DFT results

zinc-blende AlSb (110), 4.4 Å thick layer / DFT-PBEsol / theoretical smallest direct gap: 1.529 eV; vs experiment: bulk AlSb (F-43m): smallest direct gap = 2.15 eV
AlBN$_2$ (010) (Pmc2$_1$), 10.0 Å thick layer / DFT-HSE06 / theoretical smallest direct gap: 3.204 eV
AlOF (Pmmn) / PBE0@PBE / theoretical smallest direct gap: 8.124 eV
Al$_2$GeSiO$_7$ (Cm) / DFT-r2SCAN / theoretical smallest direct gap: 4.427 eV
rutile SnO2 (P42/mnm), (100) surface, 9.5 Å film / HSE06@PBE / theoretical smallest direct gap: 3.151 eV; vs experiment: bulk SnO2 (P42/mnm): band gap = 3.6 eV (300 K, optical)
WSeTe (R3m), two-dimensional structure, 3-layer slab / B3LYP / theoretical smallest direct gap: 1.164 eV
PbFI (P4/nmm), two-dimensional structure, layer count 1 / HSE06@PBE / theoretical smallest direct gap: 3.618 eV
ordered Mg$_{0.5}$Zn$_{0.5}$O (010) (Pmc2$_1$), 16.8 Å thick layer / DFT-PBEsol / theoretical smallest direct gap: 1.646 eV; vs experiment: Mg0.5Zn0.5O (alloy, P63mc): band gap = 4.5 eV (film)
γ-GaSe, two-dimensional structure, 4-layer slab / PBE0@PBE / theoretical smallest direct gap: 2.448 eV; vs experiment: GaSe (R3m): band gap = 3.5 eV (film, doped, 1 layer, 77 K, Scanning tunnelling spectroscopy)
BiSbSTe$_2$ (R3m) / HSE06@PBE / theoretical smallest direct gap: 0.707 eV
tetragonal AgInSe$_2$ (110), 6.6 Å thick layer / DFT-PBE / theoretical smallest direct gap: 1.329 eV; vs experiment: bulk AgInSe2 (chalcopyrite, I-42d): band gap = 1.2 eV (298 K)
Ca$_4$PSbO (100) (I4mm), 9.1 Å thick layer / HSE06@PBE / theoretical smallest direct gap: 0.713 eV
orthorhombic TlF (Pbcm), two-dimensional structure, layer count 1 / rev-vdW-DF2 / theoretical smallest direct gap: 3.608 eV
ordered W$_{0.5}$Mo$_{0.5}$S$_{0.5}$Se$_{1.5}$ (Cm), two-dimensional structure, 2-layer slab / DFT-HSE06 / theoretical smallest direct gap: 1.845 eV
ordered Mg$_{0.2}$Cd$_{0.8}$Se$_{0.4}$Te$_{0.6}$ (100) (I$\bar{4}$m2), 6.7 Å thick layer / vdW-DF / theoretical smallest direct gap: 1.547 eV
scheelite-type CaMoO$_4$ (001) (I4$_1$/a), 11.6 Å thick layer / HSE06@PBE / theoretical smallest direct gap: 5.150 eV; vs experiment: bulk CaMoO4 (tetragonal scheelite, I41/a): band gap = 4.5 eV (single crystal, optical absorption)
GaAlNP (010) (Cm), 7.0 Å thick layer / HSE06@PBE / theoretical smallest direct gap: 1.809 eV
ordered CdSe$_{0.5}$Te$_{0.5}$ (11$\bar{2}$0) (P3m1), 4.4 Å thick layer / DFT-PBEsol / theoretical smallest direct gap: 2.198 eV
SnGe$_2$N$_4$ (P2$_1$/m) / DFT-PBEsol / theoretical smallest direct gap: 1.157 eV
matlockite-type SrFBr (100), 10.4 Å thick layer / DFT-r2SCAN / theoretical smallest direct gap: 4.928 eV
CuPt-ordered In$_{0.5}$Ga$_{0.5}$P (11$\bar{2}$0), 4.0 Å thick layer / PBE0@PBE / theoretical smallest direct gap: 3.494 eV; vs experiment: bulk In0.5Ga0.5P (R3m): band gap = 1.8 eV (spontaneously ordered sample, approximate value)
SiO$_2$, (10$\bar{1}$0)-cut slab, slab thickness of about 7 Å / HSE06@PBE / theoretical smallest direct gap: 4.029 eV
rutile (TiO$_2$), (001) face, 7.4 Å thick layer / DFT-r2SCAN / theoretical smallest direct gap: 2.042 eV; vs experiment: bulk TiO2 (rutile, P42/mnm): smallest direct gap = 3.2 eV
Ag$_2$Se (010) (Cmcm), 15.5 Å thick layer / HSE06@PBE / theoretical smallest direct gap: 1.618 eV; vs experiment: bulk Ag2Se (P212121): band gap = 0.15 eV
ferroelectric LiTaO3 (R3c), (11-20) surface, 5.1 Å film / PBE0@PBE / theoretical smallest direct gap: 6.397 eV; vs experiment: bulk LiTaO3 (R3c): smallest direct gap = 4.9 eV (298 K)
ordered In$_{0.5}$Al$_{0.5}$N (010) (Pna2$_1$), 13.3 Å thick layer / DFT-r2SCAN / theoretical smallest direct gap: 1.738 eV; vs experiment: In0.5Al0.5N (alloy, wurtzite, P63mc): optical gap = 2.56 eV (film, sputtered on sapphire, degenerate n-type 10^20-10^21 cm-3, Burstein-Moss shifted)
BiSbTe$_3$ (R3m), two-dimensional structure, 2-layer slab / DFT (LDA) / theoretical smallest direct gap: 0.491 eV
TlGaTe2 (I4/mcm), (101) surface, 5.3 Å film / DFT-PBEsol / theoretical smallest direct gap: 0.699 eV
wurtzite AlAs (P6$_3$mc) / DFT-r2SCAN / theoretical smallest direct gap: 2.282 eV; vs experiment: AlAs (F-43m): smallest direct gap = 3.0 eV (approximate)
ordered Sn$_{0.25}$Si$_{0.75}$ (Cmcm) / HSE06@PBE / theoretical smallest direct gap: 0.989 eV
MoO$_3$-II, two-dimensional structure, 2-layer slab / optB88-vdW / theoretical smallest direct gap: 2.421 eV; vs experiment: MoO3 (orthorhombic alpha-MoO3, Pnma): smallest direct gap = 3.2 eV (nanostructure, diffuse reflectance spectroscopy)
BiSb3Se3Te3 (Cm), sheet, 2 layers / LAK / theoretical smallest direct gap: 0.568 eV